HfPt2Au (space group #139) by r2SCAN+D3(BJ)-ATM -> enthalpy of formation -0.92 eV atom⁻¹
Hf5ScRu4Ga2 (space group #139) by DFT (PBEsol) -> bulk modulus 166 GPa
Ga5Al3P5As3 (space group P3m1), on the lattice of In5Al3P5As3 by r2SCAN meta-GGA -> average nearest-neighbor distance ⟨dNN⟩ 2.507 Å, average distance from the Ga site to its 4 nearest neighbors 2.518 Å
Cd3HgZn2Te6 (space group Cm) by optPBE-vdW -> calculated energy band gap 0.26 eV
CsIn5Bi2 (space group #156), constrained to the CsNa5Bi2 lattice by TASK -> average DOS within approximately ±0.2 eV of the Fermi level 0.510 states/eV per atom
AlGaSe5 (space group I-4) by r2SCAN meta-GGA (remark: doubtful) -> average electron effective mass 0.64 mₑ
rhombohedral LaFeO3 (space group R-3c), at 5 GPa by r2SCAN meta-GGA -> atomic volume 11.8 A^3/atom; vs experiment: LaFeO3 (Pnma) at ambient pressure: volume 12.14 Å³/atom (275 K, diffraction)
SnGeTiO6 (space group #149) by rigid-ion Morse (force field) -> atomic volume 10.6 A^3/atom